Simulation summary

Crystal; Symmetry; Case; Functional; Modulus of rigidity [GPa]; E [GPa]; experiment
cubic ScNiPt₆; Fm3̄m; -; DFT-r2SCAN; 87.8; 234; -
KB3O5; P21/c; -; r²SCAN+rVV10; 34; 82; -
hexagonal LiOs₂B; P6₃/mmc; -; DFT-r2SCAN; 33; 92; -
MoAlB MAB phase; Cmcm; -; DFT-PBE; 140.9; 346; shear modulus 151.2 GPa (layered orthorhombic MoAlB, ceramic, 300 K, resonant ultrasound spectroscopy), Young's modulus 372.9 GPa (layered orthorhombic MoAlB, ceramic, 300 K, resonant ultrasound spectroscopy)
orthorhombic CsSnBr3; Pnma; -; r²SCAN+rVV10; 8; 21; -
hexagonal YbIrAs; P6̄2m; -; DFT-r2SCAN; 75; 190; -
orthorhombic YTaO₄; Cmc2₁; non-spin-polarized; DFT-r2SCAN; 75; 185; YTaO4 (P2/c): Young's modulus 182 GPa (film, nanoindentation)
hexagonal TiTaGeC; P6₃mc; non-spin-polarized; DFT-r2SCAN; 84; 221; -
tetragonal LiYF₄; -; -; DFT-r2SCAN; 34; 90; shear modulus 32 GPa, Young's modulus 75 GPa
tetragonal La₂AsTe; I4₁/amd; -; DFT-r2SCAN; 35; 90; -
L12 TiAl3; Pm-3m; -; DFT-r2SCAN; 79; 193; "TiAl3 (tI8, I4/mmm): shear modulus 93 GPa (polycrystal, average of single-crystal constants); TiAl3 (I4/mmm): Young's modulus 215 GPa"
tetragonal Li₄PdZnGe₂; P4̄m2; -; DFT-r2SCAN; 41; 102; -